DFT results

crystal; symmetry; case; theory; remark; volume per atom [Å³ per atom]; lab value
rhombohedral Ga5P2As2Sb; R3m; +0.5% biaxial strain in the (10-10) plane; r²SCAN; -; 23; -
PdPt7Si4; I-42m; -; mBEEF; -; 15; -
SnSi3CGe3; Pm; -; GGA-PBEsol; -; 20; -
YScIrZn; F-43m; -; GGA-PBEsol; -; 19; -
rhombohedral BeCd2ZnTe4; R3m; -; GGA-PBEsol; -; 29; -
hexagonal CaCuAl; P-6m2; -; PET-OMat-S (machine-learned potential); doubtful: it relaxed to a cell whose proportions differ from the given one's by over 8%; 21; -
trigonal BaCaAg2As2; P-3m1; -2% biaxial strain in the (11-20) plane; PET-MAD-S 1.6 (machine-learned potential); -; 24; -
hexagonal-diamond germanium; P63/mmc; started as lonsdaleite; GFN1-xTB (tight binding); -; 24; Ge (Fd-3m): volume 22.63 Å³/atom (diffraction)
hexagonal diamond elemental silicon; -; -; TPSS; -; 20; Si (Fd-3m): volume 20.02 Å³/atom (diffraction)
orthorhombic CsMgZn3As3; Pmm2; -; optB88-vdW; -; 25; -
rhombohedral Nb2Mo3; R-3m; at 6 GPa; HSEsol; -; 16; -
hexagonal ZrTe (zirconium monotelluride); P-6m2; +2.4% biaxial strain in the (10-10) plane; rev-vdW-DF2; -; 25; unstrained ZrTe (P-6m2): volume 23.63 Å³/atom (diffraction)
trigonal Mg2Zn2S3Te; P3m1; at 4 GPa; PET-MAD-S 1.6 (machine-learned potential); -; 22; -
akimotoite (magnesium metasilicate); -; +1.5% uniaxial strain along [0001]; r²SCAN; -; 9; unstrained MgSiO3 (R-3): volume 8.75 Å³/atom (diffraction)
trigonal Cd3Se2Te; P3m1; +1.5% biaxial strain in the (0001) plane; r²SCAN; -; 31; -
triclinic Pt2IBr3; P1; -; PET-OMat-S (machine-learned potential); -; 35; -
monoclinic Ni3Sn4; C2/m; -; GGA-PBEsol; -; 17; volume 17.86 Å³/atom (diffraction)
orthorhombic HgSe (mercuric selenide); Pnma; -; LDA; -; 26; HgSe (F-43m): volume 28.07 Å³/atom (diffraction)
orthorhombic Si4C3Ge; Pmm2; at 12 GPa; r²SCAN; -; 12; -
rhombohedral Sn2BiNbO6; R3; -; rVV10; -; 18; -
1T-HfS2; P-3m1; -; r2SCAN+D3(BJ); -; 22; -
AuHg2BSe2S2; Pmn21; -; r²SCAN; -; 23; -
monoclinic NiPt5Cu4Ga2; C2/m; at 8 GPa; GGA-PBEsol; -; 13; -
monoclinic Ba2LaNbO6; C2/m; -; r²SCAN; -; 16; volume 15.61 Å³/atom (300 K, diffraction)
cubic CaLaIr2; Fm-3m; -; mBEEF; -; 21; -
tetragonal La3YSc4Sb4; I4mm; -; PET-MAD-S 1.6 (machine-learned potential); -; 28; -
monoclinic In2B2As3Sb; Cm; -; GGA-PBEsol; -; 21; -
LiHfNO; Pmmn; -; OFR2; -; 10; -
tetragonal VPd2Cu; P4/mmm; -; GGA-PBEsol; -; 13; -
monoclinic Na2TeBr3Cl3; Cm; -; HSE06; -; 32; -
rhombohedral RbRuO3; R-3m; -; MACE-MPA-0 (machine-learned potential); -; 16; -
dolomite CaMgC2O6; R-3; -; LDA; -; 10; volume 10.67 Å³/atom (297 K, diffraction)